| Crystal | Symmetry | System | Functional | Volume [Å³ per atom] | experimental value |
|---|---|---|---|---|---|
| KBOS | Ima2, orthorhombic | - | r2SCAN+rVV10 | 20.6 | - |
| K3CuO2 | P42/mnm, tetragonal | NM calculation | r²SCAN | 20.9 | - |
| KSrSb | P4/nmm, tetragonal | - | r²SCAN | 44.2 | - |
| K3Mn10Ge2As5 | P4mm, tetragonal | - | r²SCAN | 21.4 | - |
| ThNi9Si4 | Ima2 | - | r²SCAN | 12.3 | - |
| CsKAgSb | Ama2 | - | r2SCAN+rVV10 | 37.6 | - |
| cubic SrZrO3 | Pm-3m | - | r²SCAN | 14.3 | SrZrO3 (Pnma): volume = 13.79 Å³/atom (diffraction) |
| K2FeSbSe4 | C2/m | - | r2SCAN+rVV10 | 32.3 | - |
| CaNiF6 | P42/m | no spin | r²SCAN | 13.6 | - |
| KPdRhF6 | P4mm | - | r²SCAN | 15.5 | - |
| La4O4SeS | P2/m, monoclinic | - | GGA-PBE | 20.4 | - |
| K2Mn5Cl12 | C2/m, monoclinic | - | r2SCAN+U+rVV10 | 27.0 | - |
| cobalt(III) oxide hydroxide (CoO(OH)) | Cmc21, orthorhombic | - | r2SCAN+U+rVV10 | 7.8 | CoO(OH) (P63/mmc): volume = 7.77 Å³/atom (diffraction) |
| Cs2AgCuTe4 | I-4m2, tetragonal | - | r²SCAN | 35.2 | - |
| cubic perovskite RbCrF3 | - | - | r²SCAN | 14.7 | - |
| ThClF3 | R-3m | - | HSE | 17.9 | - |
| NaTi2MoO6 | Cm, monoclinic | - | r2SCAN+U | 13.7 | - |
| TaVRu2 | P4/mmm | - | GGA-PBE | 14.9 | - |
| Be2MoF6 | Amm2 | - | r2SCAN+U | 17.6 | - |
| NiSb2Si2O10 | P-1 | - | r2SCAN+U | 12.0 | - |
| Rb2Zr2SnS6 | P-31m | no spin | r²SCAN | 28.7 | - |
| SiBCP | P3m1, trigonal | - | GGA-PBE | 11.2 | - |
| EuGaCl3 | Cmcm | - | r2SCAN+rVV10 | 26.9 | - |
| MgZr2Be2 | P4/mbm, tetragonal | - | GGA-PBE | 16.9 | - |